Calculated properties

In$_{3}$GaAl$_{2}$As$_{6}$ (P3m1), neutral Ga antisite on the As site (site 2 of 6), calculated in a cell of 36 atoms
functional: PBEsol
remark: doubtful
total magnetic moment per cell: 0.222 μB
largest on-site spin moment: 0.021 μB

calcium metavanadate (C2/m), (110) slab, d$_{slab}$ = 6.9 Å
functional: r2SCAN
IP: 7.77 eV

niobium nitride (I4$_{1}$md)
functional: PBEsol
theoretical energy gap: 0.31 eV
expt.: NbN (Fm-3m): band gap 0 eV (a metal, no gap)

Hf2SSeTe2 (Cm), Br_S defect (site 2 of 2), 1 in every 4 substituted
functional: LDA
remark: doubtful: it includes the strain energy of another functional's geometry
substitutional energy: 0.27 eV

IrCoGeSi (P2$_{1}$), (100) slab, d$_{slab}$ = 9.3 Å
functional: LDA
WF: 4.71 eV

L12 Cu$_{3}$Au, neutral Au vacancy, 32-atom supercell, Cu-rich conditions
functional: PET-MAD-S 1.6 (machine-learned potential)
defect formation energy: 1.68 eV

In$_{3}$Al$_{3}$As$_{2}$Sb$_{4}$ (P3m1), neutral Al vacancy (site 2 of 3), calculated in a cell of 48 atoms
functional: LDA
remark: doubtful
total magnetic moment per cell: 0.052 μB
largest on-site spin moment: 0.014 μB

D022 NbPd$_{3}$ (I4/mmm), (100) slab, d$_{slab}$ = 7.8 Å
functional: PET-OMAD-S (machine-learned potential)
specific surface energy: 2.20 J m⁻²

As$_{3}$P (R-3m), (10-11) slab, d$_{slab}$ = 21.7 Å
functional: PBEsol
specific surface energy: 0.39 J m⁻²

ScTaFeCo (P4mm)
functional: LDA
D(E) averaged from about 0.2 eV below to about 0.2 eV above E$_{F}$: 0.901 states/eV per atom
mean Fermi speed: 2.626 10⁵ m/s
spin polarisation of the electronic states near the Fermi level: 12.81 %
largest on-site spin moment: 0.438 μB

Ti$_{2}$VCN$_{2}$ (P3m1), neutral Ti vacancy (next to 6 N), 24-atom cell, chemical potentials of the pure elements
functional: PBEsol
defect formation energy: 3.94 eV

hexagonal Laves phase CaMg$_{2}$
functional: PBE+D3(BJ)
remark: doubtful
D(E) averaged from about 0.4 eV below to about 0.4 eV above E$_{F}$: 0.720 states/eV per atom